First-principles data

GaAlAg$_{2}$Se$_{4}$ (I$\bar{4}$, tetragonal) by WC (remark: doubtful: it includes the strain energy of another functional's geometry) => ΔE$_{f}$ -0.5 eV per atom
NbPbSr$_{2}$O$_{6}$ (P4/mmm, tetragonal) by GGA-PBE (remark: doubtful: it includes the strain energy of another functional's geometry) => ΔE$_{f}$ -2.3 eV per atom
GeSc$_{2}$SeTe$_{3}$ (Imm2, orthorhombic) by PET-OMat-S (machine-learned potential) => ΔE$_{f}$ -0.9 eV per atom
Sc3Hf2N3O4 (Immm) by GGA-PBEsol => ΔE$_{f}$ -2.3 eV per atom
CsGeI3 (P21/m) by PET-OMat-S (machine-learned potential) => ΔE$_{f}$ -1.0 eV per atom
MgSiO$_{3}$ (Imm2, orthorhombic), starting from the monoclinic Cm structure by GGA-PBEsol => ΔE$_{f}$ -2.7 eV per atom; vs measured: MgSiO3 (α1): formation enthalpy = -1548.9 kJ/mol (298 K)
ordered Sn$_{0.5}$Si$_{0.5}$C (P3m1, trigonal), 12% unlike-species pairs, P3m1 ordering by GGA-PBEsol (remark: doubtful: it includes the strain energy of another functional's geometry) => ΔE$_{f}$ 0.6 eV per atom
Ni$_{3}$Co$_{4}$Mn (P$\bar{4}$m2, tetragonal) by GGA-PBE => ΔE$_{f}$ 0.0 eV per atom
PbTl$_{4}$Te$_{3}$ (I4/mcm, tetragonal) by WC (remark: doubtful: it includes the strain energy of another functional's geometry) => ΔE$_{f}$ -0.3 eV per atom
GaAlP$_{2}$S$_{8}$ (C2, monoclinic) by GGA-PBEsol => ΔE$_{f}$ -0.5 eV per atom
AlInSc$_{6}$N$_{8}$ (Pmmm, orthorhombic) by GGA-PBE => ΔE$_{f}$ -1.5 eV per atom
Si2CGe (P3m1) by PBE+D3(BJ) => ΔE$_{f}$ 0.3 eV per atom
LaSi$_{2}$TaO$_{8}$ (I$\bar{4}$m2, tetragonal) by PW91 (remark: doubtful: it includes the strain energy of another functional's geometry) => ΔE$_{f}$ -2.8 eV per atom
Ga$_{2}$Tl$_{2}$SeTe$_{3}$ (Cmmm, orthorhombic) by WC (remark: doubtful: it includes the strain energy of another functional's geometry) => ΔE$_{f}$ -0.4 eV per atom
δ-MoN (P6$_{3}$mc, hexagonal) by GGA-PBE => ΔE$_{f}$ -0.6 eV per atom; vs measured: MoN (phase not stated): formation enthalpy = -70 kJ/mol
TiSi$_{4}$C$_{5}$ (R3m, rhombohedral) by r2SCAN+rVV10 (remark: doubtful: it includes the strain energy of another functional's geometry) => ΔE$_{f}$ -0.3 eV per atom
MoNb$_{3}$O$_{8}$ (Cmmm, orthorhombic) by LDA (remark: doubtful) => ΔE$_{f}$ -2.8 eV per atom
K3NaTe2O6 (P-3) by MS2 => ΔE$_{f}$ -1.6 eV per atom
SrSi$_{2}$ (P$\bar{3}$m1, trigonal) by r²SCAN => ΔE$_{f}$ -0.4 eV per atom; vs measured: SrSi2 (I41/amd): formation enthalpy = -120.9 kJ/mol (298 K, Knudsen effusion mass spectrometry and weight loss)
CSi$_{11}$ (P3m1, trigonal) by r²SCAN => ΔE$_{f}$ 0.2 eV per atom
Au$_{2}$MnLa (P4/mmm, tetragonal) by LDA (remark: doubtful: it includes the strain energy of another functional's geometry) => ΔE$_{f}$ -0.2 eV per atom
TiZr$_{2}$HfO$_{8}$ (I$\bar{4}$, tetragonal) by WC => ΔE$_{f}$ -3.5 eV per atom
ordered InP$_{0.375}$As$_{0.625}$ (Amm2, orthorhombic) by SCAN (remark: doubtful: it includes the strain energy of another functional's geometry) => ΔE$_{f}$ -0.3 eV per atom
rock salt NbC by revPBE => ΔE$_{f}$ -0.6 eV per atom; vs measured: formation enthalpy = -33.2 kcal/mol (298 K)